Within DFT (PBE), MoSiO₄ (Cmmm) is found to have an E_f of -2.2 eV atom⁻¹.

Within HSE06 hybrid DFT, ZrSSe (P3m1) is found to have a computed energy gap of 1.1 eV. In the lab, ZrSSe (alloy, P-3m1) shows a band gap of 1.32 eV (optical absorption).

Ge₂As₂Te₅ (P-3m1) (+3% uniaxial strain along [11-20]) was studied in rev-vdW-DF2 (remark: doubtful), where its me* equals 0.11 m_e.

Mo₂S₃Se (P3m1) (-2% uniaxial strain along [0001]) was studied in PBE+D3(BJ), where its directionally averaged hole effective mass (harmonic mean) equals 0.685 m_e, its strain-induced change in total energy equals 1.888 meV atom⁻¹ and its uniaxial stress (+ tensile, − compressive) equals -1.551 GPa.